Simulation summary

FePTe3, sheet
functional: PBE
lattice constant a: 6.691 Å
height between the outermost atoms: 3.009 Å

CsCl-type ZnLa (Pm-3m), Gd-for-La substitution (Gd_La), 1 of 16 replaced
functional: PBE
lattice constant a: 3.754 Å
mean distance from the doped site to its 8 nearest neighbours: 3.198 Å
change in volume per atom: -0.707 %

3C-silicon carbide, In-for-Si substitution (In_Si), 1 of 16 replaced
functional: PBEsol
lattice constant a: 4.402 Å
mean distance from the doped site to its 4 nearest neighbours: 2.137 Å
change in volume per atom: 2.980 %

A15 GaNb3, Cd-for-Ga substitution (Cd_Ga), 1 of 8 replaced
functional: PBEsol
lattice constant a: 5.134 Å
mean distance from the doped site to its 12 nearest neighbours: 2.932 Å
change in volume per atom: 0.898 %

ordered In0.5Ga0.5As (Cm)
functional: PBEsol
lattice constant a: 13.78 Å
lattice constant b: 4.156 Å
lattice constant c: 7.219 Å
β of the conventional cell: 99.92 °

ordered PbS0.75Se0.25 (Cmmm), +1.5% in-plane biaxial strain, (001)-oriented (pseudocubic {110})
functional: PBE
lattice constant a: 8.703 Å
lattice constant b: 12.31 Å
lattice constant c: 4.240 Å

ZnMgSiO4 (Imma), In-for-Si substitution (In_Si), 1 of 8 replaced
functional: r²SCAN
lattice constant a: 5.700 Å
lattice constant b: 5.786 Å
lattice constant c: 8.491 Å
mean distance from the doped site to its 6 nearest neighbours: 2.155 Å
change in volume per atom: 2.190 %

CuAl3 (P4/mmm), In substituting for Al (next to 12 Al), 1 in 24
functional: r²SCAN
lattice constant a: 2.793 Å
lattice constant c: 7.626 Å
mean distance from the doped site to its 12 nearest neighbours: 2.922 Å
change in volume per atom: 2.003 %

Ta3GeSi5, (001)-oriented film, ~13 Å thick ({0001} of the parent hexagonal lattice)
functional: PBE
lattice constant a: 4.837 Å
lattice constant b: 8.392 Å
mean distance to the nearest neighbour: 2.576 Å
height between the outermost atoms: 11.48 Å

SrCaGe (Pnma)
functional: PBE
lattice constant a: 8.162 Å
lattice constant b: 4.977 Å
lattice constant c: 9.198 Å
measured: a = 8.124, b = 4.949, c = 9.184 Å (single crystal, single-crystal X-ray diffraction, on the paper's own axes)

CuSn2CdO4 (P4mm)
functional: r²SCAN+D3(BJ)
lattice constant a: 3.850 Å
lattice constant c: 7.813 Å
density: 6.846 g/cm³
mean distance to the nearest neighbour: 2.101 Å
mean distance from Cd to its 4 nearest neighbours: 2.226 Å

Ti2Hf2C3N (R3m)
functional: PBEsol
lattice constant a: 3.144 Å
lattice constant c: 30.62 Å

L12 Pt3Fe (Pm-3m), Ru substituting for Fe, 12.5% Ru
functional: PBEsol
remark: not the ground state; doubtful
lattice constant a: 3.857 Å
mean distance from the doped site to its 12 nearest neighbours: 2.740 Å
change in volume per atom: 0.281 %

NbAsO5 (P4/nmm), Si substituting for As, 1 in 4
functional: r²SCAN
lattice constant a: 6.671 Å
lattice constant c: 4.044 Å
mean distance from the doped site to its 4 nearest neighbours: 1.625 Å
change in volume per atom: -1.375 %

EuB6 (europium hexaboride) (Pm-3m), Sr-for-Eu substitution (Sr_Eu), 1 of 4 replaced
functional: PBEsol
lattice constant a: 4.140 Å
mean distance from the doped site to its 24 nearest neighbours: 3.044 Å
change in volume per atom: 0.866 %

magnesium metagermanate ilmenite
functional: PBE
lattice constant a: 5.011 Å
lattice constant c: 13.93 Å
measured: a = 4.937, c = 13.741 Å (298 K, X-ray powder diffraction)